Calculated properties

According to r2SCAN+SOC, Hf incorporated on the Ca sublattice in triclinic CaGe2O5 (1 of 4 replaced) has a calculated largest energy gap near the Fermi level of 2.257 eV and a calculated energy of the lowest unoccupied state relative to the highest occupied state of 2.257 eV.
According to Hartree-Fock, ordered Rb0.5Na0.5TaO3 in P4/mmm, No. 123 has a calculated largest energy gap near the Fermi level of 11.69 eV and a calculated energy of the lowest unoccupied state relative to the highest occupied state of 11.69 eV.
According to r2SCAN-L, Cl incorporated on the O sublattice (3-fold site) in ordered Mg1.5Zn0.5SiO4 in R-3m, No. 166 (1 of 16 replaced) has a calculated largest energy gap near the Fermi level of 3.382 eV and a calculated energy of the lowest unoccupied state relative to the highest occupied state of 0.000 eV.
At the ωB97X level, SnGe2SSe2 in P1, No. 1 (remark: doubtful) shows a calculated largest energy gap near the Fermi level of 3.921 eV and a calculated energy of the lowest unoccupied state relative to the highest occupied state of 3.921 eV.
According to DFT-HSE06, FrAsTeO6 in P312, No. 149 has a calculated largest energy gap near the Fermi level of 4.584 eV and a calculated energy of the lowest unoccupied state relative to the highest occupied state of 4.584 eV.
According to rVV10, CrS2 in R3m has a calculated largest energy gap near the Fermi level of 0.419 eV and a calculated energy of the lowest unoccupied state relative to the highest occupied state of 0.419 eV.
According to DFT-PBEsol, Mo incorporated on the Al sublattice in aluminium antimonide in F-43m, No. 216 (1 of 16 replaced) (remark: doubtful) has a calculated largest energy gap near the Fermi level of 0.295 eV. Measurements on undoped AlSb (F-43m) find a band gap of 1.68 eV (27 K).
According to DFT-HSE06, C incorporated on the S sublattice (site 8 of 8) in zinc(II) sulfide in P3m1, No. 156 (1 of 24 replaced) (remark: doubtful: the moment doesn't fit the electron count, so bands are partly filled on this k-mesh) has a calculated largest energy gap near the Fermi level of 2.064 eV, a calculated energy of the lowest unoccupied state relative to the highest occupied state of 0.000 eV, a net magnetic moment of the simulation cell (spin only) of 1 μ_B and a maximum site-projected spin moment of 0.478 μ_B. Measurements on undoped ZnS (sphalerite, F-43m) find a band gap of 3.67 eV.